Computed values

Q: What does DFT (PBE) give for fluorite-type CoSi₂?
A: The electronic density of states near the Fermi level (within about 0.2 eV) is 0.333 states/eV per atom and the average Fermi velocity is 7.626 10⁵ m/s.

Task: estimate the DFT-LDA result for rhombohedral CoPd in R3̄m (at a pressure of 3 GPa).
Answer: electronic density of states near the Fermi level (within about 0.2 eV) 1.076 states/eV per atom, average Fermi velocity 3.617 10⁵ m/s, spin polarisation in the vicinity of the Fermi level -73.14 % and highest spin moment of any atom 1.907 μ_B
As measured, Co0.5Pd0.5 (alloy, Fm-3m) at ambient pressure has an ordered moment of 1.97 μB (for Co, magnetic diffuse neutron scattering).

Task: estimate the DFT (PBE) result for NbMoCSi in Pmm2.
Answer: electronic density of states near the Fermi level (within about 0.2 eV) 0.483 states/eV per atom and average Fermi velocity 3.963 10⁵ m/s

Task: estimate the r2SCAN meta-GGA result for orthorhombic TaNi₃Cu₃Ga in Pmmm.
Answer: electronic density of states near the Fermi level (within about 0.2 eV) 0.856 states/eV per atom

Q: What does DFT-LDA give for hexagonal Zr₄InAlC₂ in P6̄m2?
A: The electronic density of states near the Fermi level (within about 0.2 eV) is 0.309 states/eV per atom.

Task: estimate the DFT (PBEsol) result for monoclinic Ta₄Ge₃C in Pm.
Answer: electronic density of states near the Fermi level (within about 0.2 eV) 0.486 states/eV per atom

Q: What does DFT (PBEsol) give for hexagonal Ag₂InSn in P6̄m2 (+1.5% [0001] uniaxial strain, lateral dimensions fixed)?
A: The electronic density of states near the Fermi level (within about 0.2 eV) is 0.393 states/eV per atom.

Task: estimate the DFT (PBEsol) result for cubic Sn₃Sb₂ in Pn3̄m (keeping the Zn₃Sb₂ lattice) (remark: doubtful: the k-mesh, or the interpolation on it, may be too coarse).
Answer: electronic density of states near the Fermi level (within about 0.2 eV) 0.506 states/eV per atom

Q: What does DFT (PBE) give for CoIr2NiSi4 in Pm (-0.5% biaxial strain in the (001) plane)?
A: The electronic density of states near the Fermi level (within about 0.2 eV) is 0.302 states/eV per atom, the strain energy is 0.782 meV atom⁻¹ and the average in-plane stress (tensile positive) is -1.685 GPa.

Q: What does AM05+U give for orthorhombic ScTi₃O₄ in Cmmm?
A: The electronic density of states near the Fermi level (within about 0.2 eV) is 0.515 states/eV per atom.

Task: estimate the vdW-DF2 result for tetragonal Fe₄Pd in I4/mmm.
Answer: electronic density of states near the Fermi level (within about 0.2 eV) 0.906 states/eV per atom, spin polarisation in the vicinity of the Fermi level -71.15 % and highest spin moment of any atom 2.834 μ_B

Task: estimate the DFT (PBEsol) result for trigonal NbCrSi in P3m1.
Answer: electronic density of states near the Fermi level (within about 0.2 eV) 0.889 states/eV per atom, average Fermi velocity 3.234 10⁵ m/s, directionally averaged bare plasma frequency 4.420 eV, Drude ħω_p (ab-plane component) 4.359 eV, c-axis unscreened plasma energy 4.538 eV and directionally averaged resistivity–mean free path product 9.425 10⁻¹⁶ Ω m²

Q: What does r2SCAN meta-GGA give for dhcp Al?
A: The electronic density of states near the Fermi level (within about 0.2 eV) is 0.361 states/eV per atom and the average Fermi velocity is 13.51 10⁵ m/s.

Task: estimate the r²SCAN+rVV10 result for Pt3SSe5 in P3m1 (+3% biaxial strain in the (0001) plane).
Answer: electronic density of states near the Fermi level (within about 0.2 eV) 0.182 states/eV per atom

Task: estimate the r2SCAN meta-GGA result for Sc2InP3 in P-6m2 (on the lattice of Sc2GaP3).
Answer: electronic density of states near the Fermi level (within about 0.2 eV) 0.167 states/eV per atom

Task: estimate the rev-vdW-DF2 result for rhombohedral K₄PCl in R3̄m (remark: doubtful).
Answer: electronic density of states near the Fermi level (within about 0.2 eV) 0.138 states/eV per atom

Task: estimate the PW91 result for tetragonal WRu in P4/mmm.
Answer: electronic density of states near the Fermi level (within about 0.2 eV) 1.019 states/eV per atom and average Fermi velocity 5.864 10⁵ m/s

Task: estimate the DFT (PBE) result for a sheet of HfNbTe4.
Answer: electronic density of states near the Fermi level (within about 0.2 eV) 0.557 states/eV per atom

Task: estimate the r2SCAN meta-GGA result for monoclinic FeMoPBi in Pm.
Answer: electronic density of states near the Fermi level (within about 0.2 eV) 0.778 states/eV per atom, spin polarisation in the vicinity of the Fermi level -10.85 % and highest spin moment of any atom 2.192 μ_B

Q: What does optB88-vdW give for rhombohedral TaMo₃N₄ in R3̄m (at a pressure of 1.5 GPa)?
A: The electronic density of states near the Fermi level (within about 0.2 eV) is 0.638 states/eV per atom.

Q: What does AM05 give for orthorhombic Ti₃Mn₃InSb in Amm2 (+1.6% isotropic strain within the (001) plane) (remark: doubtful)?
A: The electronic density of states near the Fermi level (within about 0.2 eV) is 0.874 states/eV per atom, the spin polarisation in the vicinity of the Fermi level is -12.22 % and the highest spin moment of any atom is 2.449 μ_B.

Q: What does DFT (PBEsol) give for HfFePdSi2 in I-4m2?
A: The electronic density of states near the Fermi level (within about 0.2 eV) is 0.533 states/eV per atom.

Q: What does DFT (PBEsol) give for hexagonal Pt₆GeSi₂ in P6̄ (uniaxially strained by -2% along [0001])?
A: The electronic density of states near the Fermi level (within about 0.2 eV) is 0.196 states/eV per atom, the strain energy is 1.598 meV atom⁻¹ and the tension-positive uniaxial stress is -1.632 GPa.

Q: What does r2SCAN meta-GGA give for tetragonal CSi₅ in I4̄m2 (applied [100]–[001] shear of +1.5%)?
A: The electronic density of states near the Fermi level (within about 0.2 eV) is 0.039 states/eV per atom.